Calculations on TiZr2Pb3O9 (Amm2) with LAK yield a calculated smallest direct gap of 3.478 eV.
Calculations on Sn2Rb2O3 (R-3m) with AM05 yield a calculated smallest direct gap of 1.288 eV.
Calculations on ordered MoSe1.5Te0.5 (P3m1) with GW (G0W0 from LDA) (remark: doubtful) yield a calculated smallest direct gap of 1.520 eV. Experiment gives MoSe1.5Te0.5 (alloy, P63/mmc) an optical gap of 1.42 eV (1 layer, photoluminescence peak).
With DFT (PBE), we obtain for a nanosheet of ordered As2S1.5Se1.5 (ε_biax = +2% in plane) a calculated smallest direct gap of 0.993 eV.
Calculations on ordered AlAs0.5Sb0.5 (Pmn21) (-1.5% [010] uniaxial strain) with GW (G0W0 from PBE) yield a calculated smallest direct gap of 1.417 eV.
Calculations on ordered AuCl0.5I0.5 (Amm2) with HSE06+SOC yield a calculated smallest direct gap of 0.731 eV.
With HSE06@PBE, we obtain for ordered SnS0.5Se1.5 (P3m1) (under biaxial strain of -0.75% in the (0001) plane) a calculated smallest direct gap of 1.527 eV.
Calculations on ordered CdS0.8Se0.2 (R3m) with DFT (PBE) yield a calculated smallest direct gap of 0.670 eV.
Calculations on ordered Ge0.5Sn0.5S0.5Se0.5 (R3m) with PBE0 (remark: doubtful: the step to a band edge, which was taken from another method's bands, may not hold here) yield a calculated smallest direct gap of 0.406 eV.
Calculations on ordered Cd0.25Zn0.75Te (P3m1) (+1.5% strain along [0001], no Poisson relaxation) with PBE0 yield a calculated smallest direct gap of 2.229 eV.
With r2SCAN meta-GGA, we obtain for trigonal tellurium (+3.6% strain along [0001], no Poisson relaxation) a calculated smallest direct gap of 0.286 eV. When unstrained Te (P3121) is measured, the band gap is 0.33 eV.
Calculations on InGaAl2N4 (I-4) (+2.4% uniaxial strain along [100]) with PBE0@PBE yield a calculated smallest direct gap of 4.018 eV.
Calculations on cubic lithium iodide with PBEsol0 yield a calculated smallest direct gap of 5.971 eV. Experimentally, it has a band gap of 6.1 eV (rock salt, mostly low-temperature values).
Calculations on zinc-blende InP (F-43m) (-0.75% uniaxial strain along [110]) with GW (G0W0 from LDA) yield a calculated smallest direct gap of 1.217 eV. Measurements on unstrained InP (F-43m) find a band gap of 1.3 eV (300 K).
Calculations on K2S2O4ClF (Pm) (-3% [100] uniaxial strain) with DFT (PBEsol) yield a calculated smallest direct gap of 1.701 eV.
With HSE06@PBE, we obtain for ordered InSe0.5S0.5 (Pmn21) (at 2 GPa) a calculated smallest direct gap of 1.932 eV.
Calculations on FeTeSe (Pmn21) (+2% biaxial (001) strain at constant perpendicular cell length) with DFT (PBE) yield a calculated smallest direct gap of 0.592 eV.
Calculations on defect chalcopyrite cadmium gallium selenide (I-4) with PBEsol+D3(BJ) yield a calculated smallest direct gap of 1.381 eV. In experiments on it, the smallest direct gap is 2.41 eV (direct, optical absorption).
Calculations on WMoS3Se (P3m1) (-1.2% uniaxial strain along [0001]) with PBE+D3(BJ) yield a calculated smallest direct gap of 1.335 eV.
Calculations on calcium titanate (Pm-3m) (lattice parameters set to PbTiO3 values) with r2SCAN meta-GGA yield a calculated smallest direct gap of 2.700 eV. As measured, unstrained CaTiO3 (orthorhombic perovskite, Pnma) has a smallest direct gap of 3.5 eV (Gamma-Gamma, approximate).
With HSE06@PBE, we obtain for ordered In0.5Ga0.5N (P3m1) a calculated smallest direct gap of 1.277 eV. Experiment gives In0.5Ga0.5N (alloy, wurtzite, P63mc) a band gap of 1.75 eV (film, 295 K, optical absorption).
Calculations on HfTi3O8 (Immm) with HSE06 hybrid DFT yield a calculated smallest direct gap of 3.669 eV.
With PBE+D3, we obtain for a nanosheet of gallium telluride (uniaxial strain of +1.5% parallel to the shortest primitive vector, no Poisson relaxation) a calculated smallest direct gap of 1.839 eV.
With HSE06@PBE, we obtain for ordered In0.5Ga0.5S0.125Se0.875 (Pm) a calculated smallest direct gap of 1.210 eV.
Calculations on rubidium hexafluoroantimonate (R-3) (under biaxial strain of -1.2% in the (10-10) plane) with PBE0@PBE yield a calculated smallest direct gap of 8.302 eV.
With HSE06@PBE, we obtain for ordered Mg0.75Cd0.25O (Pm-3m) (under biaxial strain of -2% in the (001) plane) a calculated smallest direct gap of 4.920 eV.
Calculations on ordered MgSn0.25Ge0.25Si0.5O3 (P1) (under biaxial strain of +1% in the (100) plane) with DFT-LDA yield a calculated smallest direct gap of 2.838 eV.
Calculations on tetragonal perovskite lead titanate (+1.2% [001] uniaxial strain) with HSE06 hybrid DFT yield a calculated smallest direct gap of 3.889 eV.
Calculations on 3R-tungsten disulfide (R3m) with r2SCAN meta-GGA yield a calculated smallest direct gap of 2.056 eV. As measured, it has a smallest direct gap of 2.06 eV (3R, 77 K, A exciton transition energy, exciton binding not added).
With HSE06 hybrid DFT, we obtain for ZnMnO3 (R32) a calculated smallest direct gap of 3.034 eV and a largest spin moment on one atom of 2.572 μB.
Calculations on titanium tetrachloride (P2/c) with DFT-LDA yield a calculated smallest direct gap of 2.323 eV.
With HSE06 hybrid DFT, we obtain for potassium hexahydridoplatinate (Fm-3m) a calculated smallest direct gap of 5.184 eV.